LDA predicts that Pd2Au2In3Sn (Amm2) (+2.4% uniaxial strain along [001]) has an electronic DOS in a window of about ±0.4 eV centered on the Fermi energy of 0.328 states/eV per atom and a stress along the uniaxial loading direction (positive for tension) of 1.726 GPa. r2SCAN gives Ti3Mo3Co7 (R3m) (-1.5% biaxial strain in the (11-20) plane) an electronic DOS in a window of about ±0.4 eV centered on the Fermi energy of 1.248 states/eV per atom, an E(ε) − E(0) of 8.110 meV atom⁻¹ and a mean biaxial stress (tension positive) of -7.170 GPa. PBE gives InS (indium monosulfide) (Fm-3m) (on the lattice of GdS) an electronic DOS in a window of about ±0.4 eV centered on the Fermi energy of 0.424 states/eV per atom. MS2 predicts that TaC (tantalum carbide) (P63mc) has an electronic DOS in a window of about ±0.4 eV centered on the Fermi energy of 0.406 states/eV per atom. PBE predicts that HfTi2C3 (C2/m) has an electronic DOS in a window of about ±0.4 eV centered on the Fermi energy of 0.161 states/eV per atom. LDA predicts that Sn7Se6Te (C2/m) (on the lattice of Ge7Se6Te) has an electronic DOS in a window of about ±0.4 eV centered on the Fermi energy of 0.149 states/eV per atom. LDA gives TaW2MoS8 (P-6m2) (+1% biaxial strain in the (0001) plane, other dimensions held) an electronic DOS in a window of about ±0.4 eV centered on the Fermi energy of 0.176 states/eV per atom. PBE gives Hf2MoMnAl2 (Amm2) (+1% biaxial strain in the (010) plane) an electronic DOS in a window of about ±0.4 eV centered on the Fermi energy of 0.841 states/eV per atom, a spin polarization around the Fermi energy of -3.41 %, a largest local magnetic moment (spin contribution) of 2.543 μB, an E(ε) − E(0) of 2.684 meV atom⁻¹ and a mean biaxial stress (tension positive) of 2.605 GPa. PBEsol predicts that VMo3C2 (Pc) has an electronic DOS in a window of about ±0.4 eV centered on the Fermi energy of 0.576 states/eV per atom. r2SCAN predicts that Hf2WVO8 (Cmmm) (+2% biaxial strain in the (100) plane) has an electronic DOS in a window of about ±0.4 eV centered on the Fermi energy of 0.319 states/eV per atom, a spin polarization around the Fermi energy of 68.24 %, a largest local magnetic moment (spin contribution) of 1.983 μB, an E(ε) − E(0) of 14.46 meV atom⁻¹ and a mean biaxial stress (tension positive) of 9.373 GPa. PBEsol predicts that hexagonal FeGe (P6/mmm) (spins ferromagnetic) has an electronic DOS in a window of about ±0.4 eV centered on the Fermi energy of 0.813 states/eV per atom, a spin polarization around the Fermi energy of -50.92 % and a largest local magnetic moment (spin contribution) of 1.400 μB. Measurements on FeGe (P6/mmm) find an ordered moment of 1.6 μB (single crystal, for Fe, 4.2 K, single-crystal neutron diffraction). PBEsol gives Ta2MoCo9 (R-3m) (+1.6% uniaxial strain along [0001]) an electronic DOS in a window of about ±0.4 eV centered on the Fermi energy of 1.006 states/eV per atom, an E(ε) − E(0) of 3.942 meV atom⁻¹ and a stress along the uniaxial loading direction (positive for tension) of 7.024 GPa.